First-principles data

Q: What does MACE-MPA-0 (machine-learned potential) give for InGaAs2 (space group P3m1)?
A: The lowest optical phonon frequency at Γ (imaginary shown as negative) is 51.20 cm⁻¹.

Q: What does DFT (r2SCAN) give for Rb6OSe2 (space group P-3m1)?
A: The conduction-band effective mass is 0.32 m₀.

Task: estimate the DFT (r2SCAN) result for RuCo3 (space group P4/mmm) (using the FeCo3 cell parameters).
Answer: net magnetic moment μ 1.83 Bohr magnetons per atom

Task: estimate the PET-MAD-S 1.6 (machine-learned potential) result for SrPb3Po4 (space group Pm-3m).
Answer: polycrystalline longitudinal elastic wave velocity vl 2.440 km/s, S-wave velocity of the polycrystalline material 1.090 km/s and Debye temperature ΘD from the average sound velocity 109.1 K

Task: estimate the rSCAN result for manganese diboride (space group Pmmn).
Answer: density of states N(E) averaged over approximately EF ± 0.2 eV 0.203 states/eV per atom, electron spin polarization in an energy window around EF -20.29 % and maximum site-projected spin moment 1.029 Bohr magnetons
When MnB2 (P6/mmm) is measured, the ordered moment is 2.6 μB (powder, for Mn, neutron diffraction).

Q: What does PET-OMat-S (machine-learned potential) give for In2Pb (space group Fm-3m)?
A: The lowest optical phonon frequency at Γ (imaginary shown as negative) is 63.16 cm⁻¹.

Q: What does mBJ give for Al5P2As3 (space group I-4m2) (remark: doubtful)?
A: The conduction-band effective mass is 0.37 m₀.

Task: estimate the PBEsol0 result for Zr2HfS2Se4 (space group P3m1) (+0.75% biaxial strain in the (0001) plane).
Answer: theoretical minimum vertical band gap 2.399 eV and optical transition energy (median) 5.556 eV

Task: estimate the DFT (r2SCAN) result for ordered Cd0.25Zn0.5Hg0.25S (space group I-4).
Answer: theoretical minimum vertical band gap 1.436 eV

Task: estimate the PET-OMat-S (machine-learned potential) result for Zn3Al2S5Se (space group R3) (ε_biax = +2% in the (0001) plane).
Answer: E_strain 5.363 meV/atom and average in-plane stress (tensile positive) 1.911 GPa

Q: What does DFT (PBEsol) give for PbTe (space group P63mc) (on the lattice of HgTe) (remark: doubtful: the gap is so narrow that the bands may be inverted)?
A: The harmonic average of the effective mass of holes over crystal directions is 0.308 m₀.
As measured, PbTe (Fm-3m) has a hole mass of 0.3 m_e (1e+20 carriers per cm³, 298 K, p-type, optical free-carrier effective mass, infrared reflectivity dispersion analysis).

Q: What does SCAN give for TlKS (space group Pnma)?
A: The atomic volume is 30.0 Å3/atom.

Task: estimate the MN12-L result for 1T-platinum diselenide (+1% axial strain along [11-20] at fixed cross-section).
Answer: density of states N(E) averaged over approximately EF ± 0.2 eV 0.061 states/eV per atom

Task: estimate the PET-MAD-S 1.6 (machine-learned potential) result for CsZnBiBr6 (space group P-31c).
Answer: incompressibility 18 GPa

Q: What does MACE-MPA-0 (machine-learned potential) give for Y3Co7Cu2 (space group R-3m)?
A: The E_f is -0.16 eV atom⁻¹.

Task: estimate the DFT (PBEsol) result for beta-cobalt tetraborate (FM state).
Answer: maximum site-projected spin moment 2.483 Bohr magnetons

Q: What does GAM give for Zn4STe3 (space group P3m1) (remark: without LO-TO splitting)?
A: The highest Γ-point phonon frequency is 273 cm⁻¹.

Q: What does DFT (r2SCAN) give for LuSbO3 (space group R3m)?
A: The mean high-frequency relative permittivity is 3.837, the static refractive index n(0) averaged over directions is 1.959 and the birefringence Δn (ne − no) is -0.068.

Q: What does LC-ωPBE give for Ag6AsPO8 (space group R3) (ε_biax = -1.5% in the (10-10) plane)?
A: The theoretical band gap is 7.09 eV.

Q: What does rev-vdW-DF2 give for Pd3Si (space group Pm-3m)?
A: The elastic constant C44 is 84.50 GPa, the VRH Poisson's ratio is 0.344, the polycrystalline longitudinal elastic wave velocity vl is 5.243 km/s, the S-wave velocity of the polycrystalline material is 2.558 km/s and the Debye temperature ΘD from the average sound velocity is 352.6 K.

Task: estimate the hybrid DFT (HSE06) result for MgCuInTe3 (space group Cm).
Answer: lattice parameter a 14.84 Å, b 4.479 Å, c lattice constant 6.321 Å, density 5.113 g/cc, ⟨dNN⟩ 2.673 Å and lattice parameter β (conventional cell) 115.2 °

Q: What does HSE06+D3 give for CH4N2Te (space group P21/c)?
A: The avg. 1NN shell distance (Te site) is 2.013 Å.

Q: What does DFT (r2SCAN) give for NpBr3 (space group P63/m)?
A: The net magnetic moment μ is 1.00 Bohr magnetons per atom.

Task: estimate the DFT (r2SCAN) result for RbB3S5 (space group P1) (on the lattice of KB3S5).
Answer: conduction-band effective mass 1.01 m₀

Task: estimate the MS-PBEl result for FeCu2Ga (space group P4/mmm).
Answer: net magnetic moment μ 0.43 Bohr magnetons per atom

Q: What does hybrid DFT (HSE06) give for LuMn2Sn2 (space group I4/mmm) (ε_biax = -4.5% in the (100) plane, all other strains zero) (remark: not the ground state; doubtful)?
A: The density of states N(E) averaged over approximately EF ± 0.2 eV is 0.517 states/eV per atom, the maximum site-projected spin moment is 4.223 Bohr magnetons, the E_strain is 46.33 meV/atom and the average in-plane stress (tensile positive) is -7.953 GPa.

Q: What does HSE12 give for RbZn4P3 (space group R-3m) (on the lattice of KZn4P3)?
A: The theoretical band gap is 1.21 eV.

Q: What does hybrid DFT (HSE06) give for LaAuZn2Si (space group Imm2)?
A: The theoretical band gap is 0.00 eV.

Task: estimate the r2SCAN+rVV10 result for Pb4MnSe2Te3 (space group I4mm) (ε_biax = -1.2% in the (001) plane) (remark: not the ground state).
Answer: maximum site-projected spin moment 4.583 Bohr magnetons, E_strain 3.598 meV/atom and average in-plane stress (tensile positive) -1.623 GPa

Task: estimate the rev-vdW-DF2 result for a 2D sheet of PtSeTe (remark: doubtful: two programs disagree under rev-vdW-DF2).
Answer: density of states N(E) averaged over approximately EF ± 0.2 eV 0.390 states/eV per atom

Q: What does hybrid DFT (HSE06) give for MnFe3PtNi (space group Pmm2) (under 2.5 GPa pressure) (remark: doubtful)?
A: The atomic volume is 13.2 Å3/atom.

Task: estimate the r2SCAN+SOC result for Zn2InSb2 (space group Fmm2).
Answer: density of states N(E) averaged over approximately EF ± 0.2 eV 0.302 states/eV per atom and relative total energy (P-3m1 phase taken as zero) 53.87 meV/atom